With DFT (PBEsol), we obtain for zirconium titanium nitride (ZrTi$_7$N$_8$) (C2/m) (ε$_{biax}$ = +1% in the (001) plane) a volume of 9.8 Å³ per atom.
With SevenNet-0 (machine-learned potential), we obtain for CoAl (R-3m) (+1.5% uniaxial strain along [11-20]) an energy relative to the unstrained cell of 0.602 meV/atom and a uniaxial stress, positive in tension of 0.848 GPa.
With DFT (PBE), we obtain for GeMgN$_4$Sn$_2$ (C2) a mean electron mass of 0.46 electron masses.
Calculations on cesium rubidium chloride (CsRbCl$_8$) (Pc) (ε$_{biax}$ = +0.75% in the (100) plane) with DFT (PBE) (remark: doubtful) yield a lattice constant c of 10.41 Å and a longest distance from Cs to its first shell of neighbours of 4.400 Å.
With DFT (PBEsol), we obtain for a sheet of In2GaSb3S9 a mean distance to the nearest neighbour of 2.568 Å, a height between the outermost atoms of 6.114 Å, a lattice constant a of 6.572 Å and a mean distance from the S site to its first shell of neighbours of 2.679 Å.
Calculations on CGe$_3$Si$_3$ (Cm) (uniaxial strain ε = +1% along [001]) with DFT-LDA yield a density of states within about 0.4 eV of the Fermi level of 0.072 states/eV per atom.
With r2SCAN meta-GGA, we obtain for wurtzite InN (P63mc) a shear modulus (Hill average) of 56.73 GPa, a Young's modulus (Hill average) of 149.4 GPa, an elastic constant C11 of 218.6 GPa, an elastic constant C12 of 105.0 GPa, an elastic constant C13 of 87.15 GPa and an elastic constant C33 of 225.3 GPa. As measured, it has a C12 of 104 GPa (298 K). As measured, InN (P63mc) has a C11 of 225 GPa (film, grazing-incidence inelastic x-ray scattering), a C13 of 108 GPa (film, grazing-incidence inelastic x-ray scattering) and a C33 of 265 GPa (film, grazing-incidence inelastic x-ray scattering).
Calculations on CoPt2Ni (P3m1) (+3% biaxial strain in the (0001) plane) with DFT (PBEsol) yield a lattice constant a of 2.744 Å, a lattice constant c of 8.290 Å, a density of 15.60 g/cm³, a mean distance to the nearest neighbour of 2.495 Å, a shortest distance from Pt to its first shell of neighbours of 2.578 Å and a longest distance from Pt to its first shell of neighbours of 2.865 Å.